{"compound": "Ca5Ga2As6", "space_group": "Pbam", "system": "-2.4% biaxial strain in the (100) plane", "method": "PBE0", "calculated band gap [eV]": 1.46}
{"compound": "In2GaTe3", "system": "ultrathin sheet", "method": "HSE06@PBE", "calculated band gap [eV]": 2.25}
{"compound": "PbSiC2", "space_group": "P3m1, trigonal", "system": "-2% (0001) biaxial strain", "method": "GGA-PBE", "calculated band gap [eV]": 0.44}
{"compound": "Ti3V2Si3", "space_group": "P63/mcm", "system": "+3% biaxial strain in the (10-10) plane", "method": "GGA-PBEsol", "calculated band gap [eV]": 0.00}
{"compound": "GePtF6", "space_group": "R-3m, rhombohedral", "method": "PBE0@PBE", "calculated band gap [eV]": 4.29}
{"compound": "titanium", "space_group": "Im-3m, cubic", "method": "LDA+SOC", "calculated band gap [eV]": 0.00, "experimental value": "band gap = 0 eV (β (bcc), metallic, no gap)"}
{"compound": "W3Mo4", "space_group": "R3m, rhombohedral", "system": "+1.5% [0001] uniaxial strain, lateral dimensions fixed", "method": "GGA-PBEsol", "calculated band gap [eV]": 0.00}
{"compound": "shandite-type Rh3Pb2S2", "method": "AM05", "calculated band gap [eV]": 0.00}
{"compound": "cubic nickel chromite", "system": "uniaxially strained by -1.5% along [001]", "method": "GGA-PBEsol", "calculated band gap [eV]": 0.00, "experimental value": "unstrained NiCr2O4 (spinel, Fd-3m): optical gap = 1.8 eV (ceramic, 298 K, UV-Vis absorption)"}
{"compound": "boron antimonide", "space_group": "P3m1, trigonal", "method": "LDA", "calculated band gap [eV]": 0.00}
{"compound": "MgLi2Sn", "space_group": "Fm-3m, cubic", "method": "LAK", "calculated band gap [eV]": 0.00}
{"compound": "CBTSe", "space_group": "Ama2, orthorhombic", "system": "-2% (001) biaxial strain", "method": "HSEsol", "calculated band gap [eV]": 1.35, "experimental value": "unstrained BaCu2SnSe4 (Ama2): band gap = 1.72 eV (powder)"}